Simulation summary

KBe2Br2F3 (P321) was studied in HSE, where its theoretical direct gap E$_g$^dir equals 6.27 eV and its crystal density equals 2.46 g/cm3. I$_4$Li$_3$Tl (I-42m) was studied in HSEsol, where its theoretical direct gap E$_g$^dir equals 4.01 eV and its crystal density equals 4.65 g/cm3. Within HSE, CCsNS (Pnma) is found to have a theoretical direct gap E$_g$^dir of 5.45 eV. Within HSE, AsBeRb (C2/m) is found to have a theoretical direct gap E$_g$^dir of 2.26 eV. CrF$_2$ (P4$_2$/mnm) was studied in r2SCAN+U, where its theoretical direct gap E$_g$^dir equals 2.10 eV. HfMgO$_4$Rb$_2$ (P2/m) was studied in HSE, where its theoretical direct gap E$_g$^dir equals 4.81 eV. Within HSE, IrP$_3$Si$_3$ (R3m) is found to have a theoretical direct gap E$_g$^dir of 1.97 eV. Measurements on IrP3Si3 (Cm) find a smallest direct gap of 1.8 eV (powder, diffuse reflectance). Within HSE, CaN$_4$Sc$_2$Zr (I4/mmm) is found to have a theoretical direct gap E$_g$^dir of 0.85 eV. Pt$_2$S$_6$Zr (P-31m) was studied in HSE, where its theoretical direct gap E$_g$^dir equals 2.08 eV. Within r²SCAN, AlLiO$_8$Re$_2$ (Cmmm) is found to have a theoretical direct gap E$_g$^dir of 1.61 eV. Within HSE06+D3, CuBr (P63/mmc) is found to have a theoretical direct gap E$_g$^dir of 2.28 eV, a crystal density of 5.30 g/cm3 and an energy above the convex hull of competing phases of 67 meV/atom. As measured, CuBr (F-43m) has a density of 5.05 g/cm³. As measured, CuBr (cubic, F-43m) has a band gap of 2.94 eV (293 K). Within r²SCAN, InNaSn$_2$ (C222$_1$) is found to have a theoretical direct gap E$_g$^dir of 0.62 eV. CsCuHfS$_3$ (Cmcm) was studied in HSE, where its theoretical direct gap E$_g$^dir equals 1.65 eV. Experiment gives it a band gap of 1.7 eV (powder, diffuse reflectance). Within HSE, AgSbF6 (R-3) is found to have a theoretical direct gap E$_g$^dir of 3.74 eV. Within HSEsol, KCuTe (P63/mmc) is found to have a theoretical direct gap E$_g$^dir of 1.63 eV and a crystal density of 4.54 g/cm3. Ba$_2$CuLaTe$_4$ (I-42d) was studied in GGA-PBE, where its theoretical direct gap E$_g$^dir equals 1.07 eV.